First-principles data

Compound & Space group & Theory & Result & measured \\
\hline
TlVTeO5 & P1 & r²SCAN & energy of formation -1.68 eV per atom & - \\
AuAgCs2I4 & No. 8 & r²SCAN+rVV10 & volume 42.1 Å³ per atom & - \\
ReHfP & No. 189 & GGA-PBEsol & volume 15.0 Å³ per atom & - \\
IrRbS2 & No. 166 & r²SCAN+rVV10 & energy of formation -0.85 eV per atom & - \\
Ir2PaYGe4 & No. 71 & r²SCAN & volume 18.9 Å³ per atom & - \\
PdLiSi & No. 63 & GGA-PBE & energy of formation -0.55 eV per atom & - \\
β-AlLuB4 & - & r²SCAN & energy of formation -0.54 eV per atom & - \\
BaI2 & No. 31 & r²SCAN & density 4.38 g/cm³; energy above competing phases 22 meV/atom; cohesive energy 3.58 eV/atom & BaI2 (Pnma): density 5.15 g/cm³ (printed as specific gravity), cohesive energy 3.55 eV per atom (heats of formation) \\
Rh2LaSi2 & No. 139 & phonons alone in r²SCAN, at 300 K & mean free path of electrons at 300 K in r2SCAN 8.1 nm & - \\
TaLi2SbO6 & No. 146 & r²SCAN & electronic permittivity by r2SCAN 4.22 & - \\
ZrCl4 & No. 139 & r²SCAN+rVV10 & volume 26.2 Å³ per atom & ZrCl4 (P2/c): volume 27.82 Å³/atom (diffraction) \\
InTlSiF6 & No. 156 & r²SCAN+rVV10 & shear modulus 7 GPa; Young's modulus 20 GPa & - \\